{"formula": "PbNd3O6", "sg": "R-3", "xc": "DFT-HSE06", "formation energy per atom [eV per atom]": -2.8}
{"formula": "CaAg", "sg": "Cmcm", "xc": "optB86b-vdW", "formation energy per atom [eV per atom]": -0.4, "expt.": "formation enthalpy = -56 kJ/mol (by solution calorimetry)"}
{"formula": "CdBe4Te5", "sg": "I-4", "xc": "HSEsol", "formation energy per atom [eV per atom]": -0.5}
{"formula": "AgMg3Se4", "sg": "Pm-3m", "xc": "r2SCAN+rVV10", "formation energy per atom [eV per atom]": -1.1}
{"formula": "Nb2VC2", "sg": "R3m", "xc": "DFT-r2SCAN", "formation energy per atom [eV per atom]": -0.6}
{"formula": "MgCoO2", "sg": "#123", "xc": "r2SCAN+U", "formation energy per atom [eV per atom]": -2.1}
{"formula": "CsCl-type CaO", "xc": "DFT-r2SCAN", "formation energy per atom [eV per atom]": -2.7, "expt.": "CaO (rock-salt, Fm-3m): formation enthalpy = -634.3 kJ/mol, or -3.287 eV/atom (298 K)"}
{"formula": "FeB-type TiSi", "sg": "#62", "xc": "DFT-r2SCAN", "formation energy per atom [eV per atom]": -0.8, "expt.": "formation enthalpy = -143 kJ/mol (mass spectrometry)"}
{"formula": "Gd6NiTe2", "sg": "#189", "xc": "DFT-r2SCAN", "formation energy per atom [eV per atom]": -0.8}
{"formula": "CaSb3O7", "sg": "#7", "case": "ISPIN = 1", "xc": "DFT-r2SCAN", "formation energy per atom [eV per atom]": -1.7}
{"formula": "defect chalcopyrite ZnIn2Se4", "xc": "r2SCAN+rVV10", "formation energy per atom [eV per atom]": -0.7}
{"formula": "WC-type TaN", "xc": "DFT-r2SCAN", "formation energy per atom [eV per atom]": -1.3, "expt.": "TaN (hexagonal): formation enthalpy = -1.3 eV/atom (298 K)"}
{"formula": "InTe2", "sg": "#63", "xc": "r2SCAN+rVV10", "formation energy per atom [eV per atom]": -0.3}
{"formula": "Sc8TiN6", "sg": "#148", "xc": "DFT-r2SCAN", "formation energy per atom [eV per atom]": -1.7}
{"formula": "stannite-type Cu2CdGeTe4", "xc": "r2SCAN+rVV10", "formation energy per atom [eV per atom]": -0.2}
{"formula": "Bi4AsSe7", "sg": "#164", "xc": "rev-vdW-DF2", "formation energy per atom [eV per atom]": -0.3}
{"formula": "TaMoC", "sg": "#12", "xc": "DFT-r2SCAN", "formation energy per atom [eV per atom]": -0.4}
{"formula": "ordered InSb0.25P0.75", "sg": "#38", "xc": "r2SCAN+rVV10", "formation energy per atom [eV per atom]": -0.3}
{"formula": "Mg5CdS6", "sg": "C2/m", "xc": "DFT-r2SCAN", "formation energy per atom [eV per atom]": -1.5}
{"formula": "KCaBiCl6", "sg": "P-31c", "xc": "DFT-HSE06", "formation energy per atom [eV per atom]": -1.8}
{"formula": "MgZnS2", "sg": "Pmn21", "xc": "DFT-r2SCAN", "formation energy per atom [eV per atom]": -1.3}
{"formula": "Sn3GeTe4", "sg": "R3m", "xc": "r2SCAN+rVV10", "formation energy per atom [eV per atom]": -0.2}
{"formula": "SbAs2Se6", "sg": "#15", "xc": "r2SCAN+rVV10", "formation energy per atom [eV per atom]": 0.0}
{"formula": "VNi2P3", "sg": "Pmc21", "xc": "DFT-r2SCAN", "formation energy per atom [eV per atom]": -0.6}
{"formula": "Sr5Mo2N7", "sg": "#2", "xc": "DFT-HSE06", "formation energy per atom [eV per atom]": -0.9}
{"formula": "CdBeS2", "sg": "#33", "xc": "r2SCAN+rVV10", "formation energy per atom [eV per atom]": -1.0}
{"formula": "perovskite SrIrO3", "sg": "Pnma", "xc": "DFT-r2SCAN", "formation energy per atom [eV per atom]": -1.8}
{"formula": "tetragonal LaVO4", "sg": "#141", "xc": "DFT-HSE06", "formation energy per atom [eV per atom]": -3.2}
{"formula": "IrGa4Al", "sg": "I4/mcm", "xc": "DFT-r2SCAN", "formation energy per atom [eV per atom]": -0.3}
{"formula": "ScMgSbTe", "sg": "#186", "xc": "r2SCAN+rVV10", "formation energy per atom [eV per atom]": -1.0}
{"formula": "CsLiZnO2", "sg": "#119", "xc": "r2SCAN+rVV10", "formation energy per atom [eV per atom]": -1.7}
{"formula": "Sr3ZnPtO6", "sg": "#167", "xc": "HSE06+D3", "formation energy per atom [eV per atom]": -2.2}